Simulation summary

Task: estimate the r2SCAN+SOC result for Ca₂ScTaN₄ [P2/m].
Answer: r2SCAN+SOC band gap 0.27 eV

Q: What does r2SCAN+SOC give for Ga₂AlN₃ [Imm2]?
A: The r2SCAN+SOC band gap is 2.96 eV.
As measured, Ga2AlN3 (alloy, P63mc) has a band gap of 4.09 eV (film, photoluminescence peak).

Q: What does r2SCAN+SOC give for LuAcS₃ [Cmcm]?
A: The r2SCAN+SOC band gap is 1.25 eV.

Q: What does r2SCAN+SOC give for Na₃AgBr₄ [Pm-3m]?
A: The r2SCAN+SOC band gap is 1.90 eV.